First-principles data

TlI in F-43m, No. 216
functional: rev-vdW-DF2
total energy with respect to the CsCl structure type: 176.0 meV atom⁻¹

ordered Hf<sub>0.125</sub>Ti<sub>0.875</sub>N in P2/m, No. 10
functional: GGA-PBEsol
electronic density of states near the Fermi level (within about 0.4 eV): 0.398 states/eV per atom

cubic Ni<sub>4</sub>N
functional: GGA-PBEsol
electronic density of states near the Fermi level (within about 0.2 eV): 1.587 states/eV per atom
degree of spin polarisation around E<sub>F</sub>: -54.10 %
largest local magnetic moment (spin contribution): 0.696 μ_B

Pb<sub>2</sub>Cd<sub>2</sub>SSe<sub>3</sub> in Pm, No. 6
functional: r²SCAN+rVV10
calculated band gap E<sub>g</sub>: 0.81 eV

ordered Mg<sub>0.5</sub>Zn<sub>0.5</sub>O in P-4m2, No. 115
functional: MACE-MPA-0 (machine-learned potential)
Hill-averaged shear modulus G<sub>H</sub>: 43.73 GPa
Young's modulus (Voigt–Reuss–Hill average): 117.0 GPa
elastic stiffness coefficient c<sub>11</sub>: 206.8 GPa
elastic stiffness coefficient c<sub>12</sub>: 60.42 GPa
elastic stiffness coefficient c<sub>13</sub>: 105.5 GPa
elastic stiffness coefficient c<sub>33</sub>: 131.3 GPa

hexagonal ReB<sub>2</sub>
functional: PW91
electronic density of states near the Fermi level (within about 0.2 eV): 0.212 states/eV per atom

RuNiSi2 in P4/mmm, at 3 GPa
functional: GGA-PBE
wavenumber of the lowest-lying optical phonon at the Brillouin zone centre (negative if imaginary): 132.0 cm^-1

Ti<sub>3</sub>VSi<sub>8</sub> in C222, No. 21, +2% biaxial strain parallel to (001), zero out-of-plane strain
functional: GGA-PBEsol
mean NN distance: 2.531 Å
minimum distance from Ti to its nearest neighbors: 2.552 Å
distance from Ti to its farthest first-shell neighbor: 2.806 Å

fcc Ti
functional: GGA-PBEsol
cell volume per atom: 16.7 Å^3/atom
measured: Ti (P63/mmc): volume = 17.64 Å³/atom (diffraction)

CdZn<sub>3</sub>S<sub>2</sub>Te<sub>2</sub> in Amm2, No. 38, Ima2 atomic arrangement
functional: r2SCAN meta-GGA
remark: doubtful: it includes the strain energy of another functional's geometry
energy per atom referenced to the Cmm2 atomic arrangement: 3.239 meV atom⁻¹

Ni<sub>2</sub>InSb in Pmn2<sub>1</sub>, No. 31, uniaxially strained by -1.5% along [010]
functional: GGA-PBE
distance from Ni to its farthest first-shell neighbor: 2.906 Å

InAl3N4 in P3m1
functional: r2SCAN meta-GGA
calculated E<sub>g</sub>^dir: 1.829 eV

Cs2WI6 in Fm-3m
functional: DFT-LDA
electronic density of states near the Fermi level (within about 0.2 eV): 0.957 states/eV per atom

Sc<sub>2</sub>AlN<sub>3</sub> in I4/mmm, No. 139, biaxial ε<sub>∥</sub> = -1.2%, (110) plane
functional: WC
calculated E<sub>g</sub>^dir: 0.301 eV

CdZnSn<sub>2</sub>O<sub>6</sub> in R3, No. 146, +3% biaxial strain parallel to (10-10), zero out-of-plane strain
functional: GGA-PBEsol
strain-induced change in total energy: 18.90 meV atom⁻¹
half-trace of the in-plane stress tensor (compression negative): 7.860 GPa

cubic BP
functional: GFN1-xTB (tight binding)
cell volume per atom: 12.0 Å^3/atom
measured: volume = 11.77 Å³/atom (diffraction)